Calculated properties

compound	symmetry	case	theory	result	measured
TiGeSi	C2/c, monoclinic	-	DFT (PBE)	lattice constant a 4.934 Å; lattice constant b 8.468 Å; lattice constant c 4.996 Å; density 5.429 g/cm³; mean distance to the nearest neighbour 2.589 Å; β of the conventional cell 119.4 °	-
TiTaSi4	F222	-	DFT (PBE)	lattice constant a 4.819 Å; lattice constant b 8.335 Å; lattice constant c 8.645 Å; density 6.526 g/cm³; mean distance to the nearest neighbour 2.553 Å; shortest distance from Ta to its first shell of neighbours 2.600 Å	-
SnSSe	P2/m, monoclinic	-	PBE+D3(BJ)	lattice constant a 5.931 Å; lattice constant b 3.756 Å; lattice constant c 6.492 Å; density 5.275 g/cm³; mean distance to the nearest neighbour 2.639 Å; β of the conventional cell 90.65 °	-
TiSn2S3Se3	P3m1	-1.6% biaxial strain in the (0001) plane	r²SCAN+D3(BJ)	lattice constant a 3.597 Å; lattice constant c 18.26 Å; density 5.019 g/cm³; mean distance to the nearest neighbour 2.567 Å; shortest distance from Ti to its first shell of neighbours 2.561 Å; longest distance from Ti to its first shell of neighbours 2.562 Å	-
KLaSn2O6	P4/mmm	-1.5% uniaxial strain along [001]	DFT (PBEsol)	lattice constant a 4.063 Å; lattice constant c 8.053 Å; density 6.387 g/cm³; mean distance to the nearest neighbour 2.176 Å; shortest distance from La to its first shell of neighbours 2.677 Å; longest distance from La to its first shell of neighbours 2.873 Å	-
Ba3ZrTi2O9	Pmm2	-	DFT (r2SCAN)	lattice constant a 4.077 Å; lattice constant b 12.10 Å; lattice constant c 4.159 Å; density 6.012 g/cm³; mean distance to the nearest neighbour 2.124 Å; shortest distance from Ba to its first shell of neighbours 2.802 Å	-
rhombohedral Fe$_{2}$S$_{3}$O$_{12}$	-	-	DFT (PBEsol)	lattice constant a 8.281 Å; lattice constant c 22.39 Å; density 2.996 g/cm³; mean distance to the nearest neighbour 1.538 Å; shortest distance from O to its first shell of neighbours 1.475 Å; longest distance from O to its first shell of neighbours 1.482 Å	a = 8.236, c = 22.166 Å, density = 3.097 g/cm³
K$_{2}$S$_{3}$	Cmc2$_{1}$, orthorhombic	-	DFT (r2SCAN)	lattice constant a 7.303 Å; lattice constant b 10.03 Å; lattice constant c 7.437 Å; density 2.125 g/cm³; mean distance to the nearest neighbour 2.514 Å	a = 7.309, b = 9.914, c = 7.473 Å (diffraction, on the paper's own axes), density = 2.1 g/cm³